Simulation summary

According to DFT-PBEsol, Ca$_{2}$SrZn (No. 99) (remark: doubtful) has a resistivity from phonons at 300 K (in the basal plane) of 30.36 μΩ cm and an electron-phonon coupling constant λ of 0.258. At the PET-OMat-S+D3(BJ) (machine-learned potential) level, GaI$_{2}$InSe$_{2}$ (No. 1) shows a volume of 32 Å³/atom. According to DFT-r2SCAN, C$_{2}$SiTi (No. 186) (-1.5% biaxial strain in the (10-10) plane) has a calculated band gap of 1.2 eV. According to DFT (LDA), Heusler AlCo$_{2}$Nb (No. 225) (+3% shear strain between [001] and [110]) has a density of states within about 0.2 eV of the Fermi level of 0.748 states/eV per atom, a mean Fermi velocity of 2.225 10⁵ m/s, a spin polarisation near the Fermi level of 2.04 % and a largest spin moment on one atom of 0.841 μB. As measured, unstrained AlCo2Nb (Fm-3m) has an ordered moment of 0.67 μB (for Co). At the DFT-PBEsol level, AlAs$_{6}$In$_{5}$ (No. 162) shows a volume of 22 Å³/atom. According to DFT-PBEsol, AsAuC$_{2}$Mo$_{4}$ (No. 187) (on the lattice of Ta4AuC2As) (remark: doubtful) has a resistivity at 300 K of 105 μΩ cm. At the DFT-r2SCAN level, omega-phase Ti (-1.2% uniaxial strain along [1-100]) shows a lattice constant a of 4.532 Å, a lattice constant c of 2.829 Å, a density of 4.701 g/cm³, a mean distance to the nearest neighbour of 2.676 Å, a shortest distance from Ti to its first shell of neighbours of 2.600 Å and a longest distance from Ti to its first shell of neighbours of 2.992 Å. When unstrained Ti (P63/mmc) is measured, the density is 4.5 g/cm³ (wire). When unstrained Ti (ω, hP2, P6/mmm) is measured, a = 4.625, c = 2.813 Å (metastable, decompressed). At the DFT-HSE06 level, Ba$_{2}$F$_{6}$Zn (No. 164) shows a formation energy of -3.5 eV/atom. At the DFT-r2SCAN level, Sr2TlInBr6 (R3) shows a static dielectric constant of 11. According to PET-OMAD-S (machine-learned potential), AgBaSiZn$_{2}$ (No. 107) (remark: without LO-TO splitting) has a highest zone-center phonon of 253 cm-1. At the DFT-PBEsol level, CrHf$_{2}$Mn$_{3}$ (No. 166) shows a calculated band gap of 0.0 eV. According to DFT-r2SCAN, HfO$_{6}$Pt$_{2}$ (No. 162) (remark: doubtful) has an electron effective mass of 0.79 m_e. At the DFT (LDA) level, Ba$_{4}$O$_{3}$ (No. 215) shows a formation energy of -2.4 eV/atom. According to TASK, LiInTe2 (P3m1) has an electron effective mass of 0.42 m_e. According to HISS+SOC, Ba$_{6}$MgS$_{8}$Zn (No. 155) (remark: without LO-TO splitting) has a highest zone-center phonon of 451 cm-1. According to DFT-PBEsol, AlAs$_{3}$Ga$_{3}$N (No. 38) has a volume of 20 Å³/atom. At the DFT-PBEsol level, In2AlGaS4 (C2) shows a longitudinal speed of sound in a polycrystal of 3.041 km/s, a transverse speed of sound in a polycrystal of 1.620 km/s and an elastic Debye temperature of 188.7 K. According to DFT (LDA), Ga2AlB2N5 (R3m) has an electron effective mass of 0.43 m_e. At the r2SCAN+D3(BJ)-ATM level, Al$_{2}$PSb (No. 26) (-1.2% uniaxial strain along [001]) (remark: without LO-TO splitting) shows a highest zone-center phonon of 435 cm-1. According to DFT (LDA), marcasite FeS$_{2}$ (No. 58) (at 8 GPa) has a volume of 12 Å³/atom. In the lab, FeS2 (Pnnm) at ambient pressure shows a volume of 13.61 Å³/atom (diffraction). According to r2SCAN+rVV10, RhSn2 (Fm-3m) (+2% biaxial strain in the (001) plane, other dimensions held) has a calculated band gap of 0.0 eV. In the lab, unstrained RhSn2 (C16, I4/mcm) shows a band gap of 0 eV (a metal, no gap). At the DFT-r2SCAN level, monoclinic Rb<sub>2</sub>KTlI<sub>4</sub> (P2/m, No. 10) shows a volume of 47 Å³/atom. According to DFT-r2SCAN, Ag$_{2}$HgS$_{4}$Sn (No. 121) (+1% uniaxial strain along [001]) has a volume of 25 Å³/atom. According to PBEsol+SOC, Cl$_{6}$INa (No. 148) has a lowest optical phonon at the zone centre (negative if imaginary) of 64.18 cm⁻¹.